Computed values

LAK run on Na3SbS4 (I-43m), (001) surface, 17.8 Å film (remark: doubtful: it includes the strain energy of another functional's geometry) finished: surface energy σ = 0.3 J m-2
PET-OMat-S (machine-learned potential) run on PtNiGe2 (110) (Pmc21), 12.4 Å slab finished: surface energy σ = 0.9 J m-2
optB88-vdW run on AgO (silver monoxide) (P42/mmc), F-on-O substitution (FO), substitution level 1/16 finished: near-Fermi-level density of states (DOS, window half-width ≈ 0.4 eV) = 0.503 states/eV per atom
AM05 run on β-trisilicon tetranitride (0001) (P63/m), 5.8 Å slab finished: CBM depth below vacuum = 3.8 eV; vs experiment: Si3N4 (amorphous): electron affinity 2 eV
rVV10 run on PbGeSe2 (P21/m) finished: mean atomic volume = 28 Å3/atom
PBEsol+D3(BJ)-ATM run on HgTe (mercury(II) telluride) (F-43m) finished: mean atomic volume = 33 Å3/atom; vs experiment: volume 33.85 Å³/atom (diffraction)
MACE-MPA-0 (machine-learned potential) run on Ba2ZrSnO6 (P4/mmm), Bi-on-Zr substitution (BiZr), substitution level 1/4 finished: ΔE_sub = 7.5 eV
PBE+D3 run on 3C-gallium monophosphide (110), 21.1 Å slab finished: ionization potential (IP) = 5.3 eV; vs experiment: ionisation energy 5.98 eV (single crystal, (110) face, 1x1 surface)
DFT-PBE run on WMoO6 (Pm), sheet, 1 layer (remark: doubtful: it includes the strain energy of another functional's geometry) finished: E_f = -2.0 eV per atom
DFT-PBEsol run on SnSi7 (C2/m) finished: E_f = 0.1 eV per atom
PBE+D3(BJ) run on As2Se3 (arsenic(III) selenide) (C2/m), ultrathin sheet, number of layers: 1 finished: E_f = 0.0 eV per atom
DFT (LDA) run on Mg4SSe3 (R3m), Sb substituting for Se (site 1 of 3), 1 in 12 finished: ΔE_sub = 3.4 eV
r2SCAN+rVV10 run on Sn2PtS3Se3 (Cm) finished: hole effective mass (harmonic mean over directions) = 0.654 mₑ
DFT-PBE run on Sc2O3 (scandium(III) oxide) (R-3c), (0001) surface, 9.6 Å slab finished: ionization potential (IP) = 8.0 eV
DFT-PBE run on Sc4InN5 (I4/mmm), (110) surface, 6.8 Å film finished: surface energy σ = 1.0 J m-2
DFT-PBE run on zincblende indium monoantimonide finished: mean atomic volume = 37 Å3/atom; vs experiment: volume 34.12 Å³/atom (diffraction)
DFT (LDA) run on ScGaN2 (10-10) (R-3m), 5.4 Å slab (remark: doubtful: it includes the strain energy of another functional's geometry) finished: surface energy σ = 1.8 J m-2
PET-OMAD-S (machine-learned potential) run on TiGeSi (110) (F222), 6.3 Å slab finished: surface energy σ = 1.8 J m-2
SevenNet-0 (machine-learned potential) run on Tl4V2O7 (thallium pyrovanadate) (P-3m1) finished: mean atomic volume = 20 Å3/atom; vs experiment: volume 18.17 Å³/atom (293 K, diffraction)
PBE+D3(BJ) run on InSbSeTe2 (R3m) finished: E_f = -0.2 eV per atom
DFT-PBEsol run on SrSnO2 (010) (P21/m), 4.4 Å slab finished: mean nearest-neighbour distance = 2.135 Å, extent of the slab's atomic coordinates along the surface normal = 2.929 Å, minimum interatomic distance = 2.029 Å
GLLB-SC run on CdMgSSe (P3m1) finished: theoretical band gap = 3.2 eV
WC run on TiSiC2 (R3m) finished: hole effective mass (harmonic mean over directions) = 1.390 mₑ
SCAN run on BiSb3Te6, neutral Te-site vacancy (VTe) (site 6 of 6) in a sheet, supercell size: 20 atoms (remark: doubtful) finished: ionization potential (IP) = 4.7 eV
SCC-DFTB (tight binding) run on β-tin elemental silicon (110), 16.9 Å slab finished: near-Fermi-level density of states (DOS, window half-width ≈ 0.2 eV) = 0.482 states/eV per atom
PBE+D3(BJ) run on rhombohedral molybdenum(IV) sulfide finished: unit-cell edge length a = 3.152 Å, lattice parameter c = 17.96 Å, mass density = 5.160 g cm⁻³, mean nearest-neighbour distance = 2.399 Å, average bond length from Mo to its 6 closest atoms = 2.399 Å; vs experiment: a = 3.16, c = 18.45 Å (rhombohedral), density 5.0098 g/cm³ (3R, single crystal)
SevenNet-0 (machine-learned potential) run on CaAl2SnO6 (R-3) finished: E_f = -2.6 eV per atom
PBE+D3(BJ) run on rhombohedral ZnIn2S4 (R3m), sheet, 2 layers finished: cleavage energy E_cl = 0.7 J m-2
DFT-PBE run on YCu, thin (110)-oriented layer, thickness ≈ 7 Å, Sc substituted for the outermost Y finished: E_vac − E_F = 3.5 eV
RPBE run on MoWN2 (P-6m2), neutral W-on-Mo antisite (WMo), supercell size: 32 atoms finished: near-Fermi-level density of states (DOS, window half-width ≈ 0.4 eV) = 0.525 states/eV per atom
DFT-PBEsol run on C, P substituting for C in a sheet, 1 in 32 finished: ionization potential (IP) = 4.4 eV
revPBE run on Si4C2SnGe (Pm), Sb substituting for Ge, 1 in 4 finished: theoretical E_gap (HOMO-LUMO) = 0.000 eV